DFT results

| formula | space group | case | functional | remark | result | experimental value |
|---|---|---|---|---|---|---|
| zinc-blende InP | F-43m | +2% uniaxial strain along [111] | PBE+D3(BJ) | - | harmonic mean of the directional hole effective masses 0.097 m0; E_strain 3.309 meV/atom; uniaxial stress (+ tensile, − compressive) 2.063 GPa | unstrained InP (F-43m): hole mass 0.56 m_e (300 K) |
| In2PAs | #156 | - | PBE | doubtful: the gap is so narrow that the bands may be inverted | harmonic mean of the directional hole effective masses 0.068 m0 | - |
| LaGd3O6 | #156 | - | PBE | doubtful | harmonic mean of the directional hole effective masses 1.383 m0 | - |
| BaCaSn2O6 | P4/mmm | - | PBEsol | doubtful | harmonic mean of the directional hole effective masses 1.020 m0 | - |
| ZnAl2HfO6 | #164 | - | r2SCAN+rVV10 | - | harmonic mean of the directional hole effective masses 1.697 m0 | - |
| monoclinic aluminum niobate | - | - | PBEsol | doubtful | harmonic mean of the directional hole effective masses 2.820 m0 | - |
| W3MoTe8 | #25 | (010) in-plane biaxial strain of -1.5% | PBE | - | harmonic mean of the directional hole effective masses 0.540 m0 | - |
| AlB2N2As | #8 | - | r2SCAN+rVV10 | - | harmonic mean of the directional hole effective masses 1.115 m0 | - |
| Ca4ZnO5 | #139 | under uniaxial strain of -0.8% in the [001] direction | PBE | doubtful | harmonic mean of the directional hole effective masses 1.131 m0 | - |
| cadmium metasilicate | #31 | lattice fixed to that of ZnSiO3 | PBE | doubtful | harmonic mean of the directional hole effective masses 2.529 m0 | - |
| MgGe2SiO5 | #156 | - | rVV10 | doubtful: the gap is so narrow that the bands may be inverted | harmonic mean of the directional hole effective masses 1.732 m0 | - |
| 21R-silicon carbide | - | biaxially strained by +1.6% in the (0001) plane, cell otherwise fixed | GFN1-xTB (tight binding) | - | harmonic mean of the directional hole effective masses 0.746 m0 | unstrained SiC (4H, P63mc): hole mass 1 m_e (300 K) |
| Sc2Ge2Se5 | #164 | - | rev-vdW-DF2 | - | harmonic mean of the directional hole effective masses 0.706 m0 | - |
| KSr2AsBr2 | P-6m2 | - | PBEsol | - | harmonic mean of the directional hole effective masses 0.979 m0; modulus of rigidity (Hill average) 13.70 GPa; polycrystalline Young's modulus (Hill) 34.83 GPa; elastic tensor component C11 45.96 GPa; elastic tensor component C12 20.75 GPa | - |
| ScPb2SbO6 | #44 | biaxially strained by -2.4% in the (100) plane, cell otherwise fixed | AM05 | - | harmonic mean of the directional hole effective masses 0.610 m0 | - |
| willemite-II silicon nitride | #220 | - | GLLB-SC | doubtful | harmonic mean of the directional hole effective masses 1.690 m0 | - |
| Mg2ScVO6 | #9 | - | PBE | doubtful | harmonic mean of the directional hole effective masses 3.649 m0 | - |
| GaAlSb2 | #8 | - | PBEsol | - | harmonic mean of the directional hole effective masses 0.112 m0 | - |
| La4N2S3 | #58 | - | PBE | - | harmonic mean of the directional hole effective masses 1.283 m0 | - |
| Mg3Zn5SSe7 | Pm | +3% biaxial strain in the (010) plane, other dimensions held | PBE | - | harmonic mean of the directional hole effective masses 0.305 m0; E_strain 15.50 meV/atom; mean in-plane stress σ_∥ (positive = tensile) 3.308 GPa | - |
| sodium hexafluorogallate | #225 | - | PBEsol | doubtful | harmonic mean of the directional hole effective masses 3.283 m0 | - |
| WMo3Te8 | #44 | uniaxial ε_[100] = +1%, ε_⊥ = 0 | PBE | - | harmonic mean of the directional hole effective masses 1.252 m0 | - |
| sodium silicide | #15 | - | PBE | - | harmonic mean of the directional hole effective masses 0.620 m0 | - |
| HfSnO4 | #115 | - | vdW-DF-cx | - | harmonic mean of the directional hole effective masses 1.742 m0 | - |
| Ba3TiSn2O9 | P-3m1 | - | PBE | doubtful | harmonic mean of the directional hole effective masses 1.045 m0 | - |
| Zr3Se2S4 | #2 | (001) in-plane biaxial strain of -0.5% | r2SCAN+D3(BJ) | - | harmonic mean of the directional hole effective masses 0.726 m0; E_strain 0.640 meV/atom; mean in-plane stress σ_∥ (positive = tensile) -0.796 GPa | - |
| GeC3O8 | C2 | - | PBEsol | - | harmonic mean of the directional hole effective masses 2.082 m0 | - |
| CSiO4 | #150 | - | MS2 | - | harmonic mean of the directional hole effective masses 1.611 m0 | - |
| hexagonal yttrium oxysulfide | #164 | (11-20) in-plane biaxial strain of -1% | PBEsol | - | harmonic mean of the directional hole effective masses 0.975 m0 | - |
| BaBi2Te4 | - | sheet | GLLB-SC | - | harmonic mean of the directional hole effective masses 0.907 m0 | - |
| Al6P5As | R3 | - | PBE | - | harmonic mean of the directional hole effective masses 0.408 m0 | - |
| molybdenum disulfide | #160 | lattice fixed to that of MoSe2 | optB88-vdW | - | harmonic mean of the directional hole effective masses 0.808 m0 | unstrained MoS2 (2H, P63/mmc): hole mass 0.8 m_e (in the basal plane, 20 K, ARPES) |